Computed values

formula, symmetry, case, measured, method, volume per atom [Å³/atom]
La2CrO4, I4/m, -, -, r²SCAN+U, 16.8
TbCd3, P63/mmc, -, volume = 23.12 Å³/atom (diffraction), DFT-r2SCAN, 23.2
PdMgLiGe, #216, -, -, DFT-PBE, 15.4
Cu3PSe4, Pmn21, -, volume = 20.39 Å³/atom (diffraction), r²SCAN+rVV10, 20.1
SnRhMgLu, #216, -, -, DFT-r2SCAN, 18.7
SrEuC2O6, #160, -, -, DFT-r2SCAN, 12.7
YbMgGa, P-62m, -, -, DFT-r2SCAN, 22.9
BiBO3 (bismuth orthoborate), #167, -, BiBO3 (P21/c): volume = 13.07 Å³/atom (diffraction), r²SCAN+D4, 12.9
Al3Ga2Ti2Ge, #115, -, -, DFT-r2SCAN, 15.5
MoVKO6, #2, -, -, r²SCAN+rVV10, 14.3
MoMg4SiO9, #115, -, -, DFT-PBE, 18.9
beta-BiI, C2/m, -, volume = 39.78 Å³/atom (diffraction), r²SCAN+rVV10, 40.1
gamma-Ag2WO4, Fd-3m, -, -, DFT-PBE, 15.2
ZnCo2Ti, #225, -, -, DFT-r2SCAN, 12.2
LiAsTeS, #5, -, -, r²SCAN+D4, 23.9
Mn2F5, #4, -, -, r²SCAN+U+rVV10, 12.2
Ag2Te, P63/m, -, Ag2Te (P21/c): volume = 22.61 Å³/atom (diffraction), DFT-PBE, 52.9
NiRb2S2, #71, -, -, DFT-PBE, 25.6
BiTeI (bismuth telluroiodide), #156, -, -, vdW-DF-cx, 37.3
As2TeSe2, #1, -, -, r²SCAN+D4, 28.9
Ag2MgO2, P41212, -, -, DFT-r2SCAN, 14.3
RbBiO3, R-3, no spin, -, DFT-r2SCAN, 18.4
Fe2NI, Pna21, -, -, r²SCAN+rVV10, 18.0
Cu2Gd3RbO6, #166, -, -, DFT-PBE, 16.9
BaMgTe2, I4/mcm, -, -, DFT-PBE, 33.7
Cu3YSe3, #148, -, -, DFT-r2SCAN, 19.8
ZnBi2O6, #136, -, -, r²SCAN+rVV10, 12.7
Be4TaC3, #156, -, -, DFT-r2SCAN, 7.9
MnRu2O6, P63/mcm, -, -, r²SCAN+U, 11.5
CuSCN (copper(I) thiocyanate), #186, -, CuSCN (Pbca): volume = 16.53 Å³/atom (diffraction), DFT-r2SCAN, 17.0
NiKF2, #123, -, -, DFT-r2SCAN, 14.8
MnCu2Ba2O2Se2, #139, -, -, DFT-r2SCAN, 18.7